DFT results

## ordered Mg₀.₅Cd₀.₅At₂ (space group No. 88)
r2SCAN+D3(BJ) results
remark: doubtful
hole effective mass (harmonic mean over directions): 1.208 mₑ

## ordered In₀.₅Ga₀.₅S (space group No. 160)
rVV10 results
hole effective mass (harmonic mean over directions): 0.248 mₑ
Voigt–Reuss–Hill shear modulus: 17.89 GPa
modulus of elasticity (Hill average): 45.40 GPa
single-crystal elastic constant C11: 85.40 GPa
single-crystal elastic constant C12: 26.30 GPa

## ordered Cs₀.₅RbNa₁.₅As (space group No. 166)
DFT-r2SCAN results
remark: doubtful
hole effective mass (harmonic mean over directions): 1.357 mₑ

## LaPdP (space group No. 216)
rSCAN results
hole effective mass (harmonic mean over directions): 0.218 mₑ

## Ac2SeSBr2 (space group P-4m2)
DFT-r2SCAN results
hole effective mass (harmonic mean over directions): 0.842 mₑ

## Mg₂InSbO₆ (space group No. 146)
DFT-PBEsol results
remark: doubtful
hole effective mass (harmonic mean over directions): 2.825 mₑ

## ordered In₀.₅Ga₀.₅BN₂ (space group No. 121)
DFT-PBEsol results
hole effective mass (harmonic mean over directions): 0.464 mₑ
Voigt–Reuss–Hill shear modulus: 139.6 GPa
modulus of elasticity (Hill average): 350.7 GPa
single-crystal elastic constant C11: 354.1 GPa
single-crystal elastic constant C12: 169.3 GPa

## Rb5KO2Te (space group P4/mmm)
LAK results
remark: doubtful
hole effective mass (harmonic mean over directions): 2.344 mₑ

## ordered Mg₀.₅Cd₀.₂₅Zn₀.₂₅Se (space group No. 115)
DFT-PBEsol results
hole effective mass (harmonic mean over directions): 0.347 mₑ
Voigt–Reuss–Hill shear modulus: 17.15 GPa
modulus of elasticity (Hill average): 46.38 GPa
single-crystal elastic constant C11: 81.28 GPa
single-crystal elastic constant C12: 29.74 GPa

## NaAgMgSnS₄ (space group No. 82)
vdW-DF3-opt2 results
remark: doubtful
hole effective mass (harmonic mean over directions): 1.238 mₑ

## ordered CsSr₀.₅Ca₀.₅Cl₃ (space group No. 225)
DFT-PBEsol results
remark: doubtful: two programs disagree under PBEsol
hole effective mass (harmonic mean over directions): 1.843 mₑ

## AgGeP (space group No. 160)
DFT (LDA) results
hole effective mass (harmonic mean over directions): 0.264 mₑ

## AsS5F (space group P1)
rVV10 results
hole effective mass (harmonic mean over directions): 0.626 mₑ
Voigt–Reuss–Hill shear modulus: 7.13 GPa
modulus of elasticity (Hill average): 18.91 GPa
ν_H: 0.326

## KMg₂Cd₂P₃ (space group No. 166)
DFT-PBEsol results
hole effective mass (harmonic mean over directions): 0.149 mₑ
Voigt–Reuss–Hill shear modulus: 28.39 GPa
modulus of elasticity (Hill average): 69.99 GPa
single-crystal elastic constant C11: 105.2 GPa
single-crystal elastic constant C12: 39.17 GPa

## MgZrIrAl (space group No. 216)
DFT-PBEsol results
hole effective mass (harmonic mean over directions): 0.620 mₑ
Voigt–Reuss–Hill shear modulus: 64.48 GPa
modulus of elasticity (Hill average): 169.2 GPa
single-crystal elastic constant C11: 193.2 GPa
single-crystal elastic constant C12: 128.3 GPa

## BaCdBiH (space group No. 156)
r2SCAN-L results
hole effective mass (harmonic mean over directions): 0.131 mₑ

## MgAlNS (space group No. 123)
WC results
remark: doubtful: the gap is so narrow that the bands may be inverted
hole effective mass (harmonic mean over directions): 0.180 mₑ

## BaZnH₂O₂At₂ (space group No. 8)
r2SCAN+rVV10 results
hole effective mass (harmonic mean over directions): 1.078 mₑ

## Rb2Ca2SbBi (space group P4mm)
DFT-HSE06 results
remark: doubtful
hole effective mass (harmonic mean over directions): 2.187 mₑ

## Bi₂O₂Se (space group No. 71)
DFT-r2SCAN results
hole effective mass (harmonic mean over directions): 0.752 mₑ
observed: Bi2O2Se (I4/mmm): hole mass 2.41 m_e (single crystal, longitudinal, ARPES)

## InGaTe₂S (space group No. 8)
r2SCAN+rVV10 results
hole effective mass (harmonic mean over directions): 0.390 mₑ
energy relative to the composition-weighted average of InGaS₃ and InGaTe₃ in their Cmc21 forms: 60.84 meV/atom

## V4I3Br5 (space group Cm)
LDA+U results
remark: not the ground state; doubtful
hole effective mass (harmonic mean over directions): 3.687 mₑ

## Pb₂Sn₂ZnTe₅ (space group No. 156)
DFT-PBEsol results
hole effective mass (harmonic mean over directions): 0.292 mₑ
Voigt–Reuss–Hill shear modulus: 20.73 GPa
modulus of elasticity (Hill average): 53.07 GPa
ν_H: 0.280
longitudinal sound speed in the polycrystalline material: 3.102 km s⁻¹

## ScPS₂Se₂ (space group No. 5)
DFT (LDA) results
hole effective mass (harmonic mean over directions): 1.089 mₑ
Voigt–Reuss–Hill shear modulus: 19.02 GPa
modulus of elasticity (Hill average): 47.94 GPa
ν_H: 0.260
longitudinal sound speed in the polycrystalline material: 4.026 km s⁻¹

## Y₂S₂Te (space group No. 164)
r2SCAN-L results
hole effective mass (harmonic mean over directions): 0.435 mₑ

## Rb4Pd2SeS3 (space group Cm)
DFT-r2SCAN results
remark: doubtful
hole effective mass (harmonic mean over directions): 1.226 mₑ

## Li2InAlSe4 (space group I-4)
WC results
hole effective mass (harmonic mean over directions): 0.598 mₑ
highest Γ-point phonon frequency of the simulation cell: 373.4 cm-1

## P8SeS3 (space group Cm)
r2SCAN+D3(BJ) results
hole effective mass (harmonic mean over directions): 0.276 mₑ
highest Γ-point phonon frequency of the simulation cell: 485.3 cm-1
energy relative to the composition-weighted average of P₂Se and P₂S in their P21/m forms: 0.038 meV/atom

## ordered Sr₀.₇₅Ba₀.₂₅S (space group No. 65)
DFT-PBEsol results
hole effective mass (harmonic mean over directions): 0.507 mₑ
Voigt–Reuss–Hill shear modulus: 31.88 GPa
modulus of elasticity (Hill average): 79.19 GPa
ν_H: 0.242
longitudinal sound speed in the polycrystalline material: 4.885 km s⁻¹

## Fr₅CuO₂Se (space group No. 123)
r2SCAN+D3(BJ)-ATM results
remark: doubtful
hole effective mass (harmonic mean over directions): 2.192 mₑ

## ordered GaAlTe₀.₅S₁.₅Se (space group No. 1)
DFT-HSE06 results
hole effective mass (harmonic mean over directions): 1.196 mₑ
energy relative to the composition-weighted average of GaAlS₂Se and GaAlTe₂Se in their Cm forms: 12.22 meV/atom

## Ca₂Y₂AgAuSe₂Te₄ (space group No. 38)
DFT-PBEsol results
hole effective mass (harmonic mean over directions): 0.260 mₑ
Voigt–Reuss–Hill shear modulus: 24.48 GPa
modulus of elasticity (Hill average): 63.26 GPa
ν_H: 0.292
longitudinal sound speed in the polycrystalline material: 3.579 km s⁻¹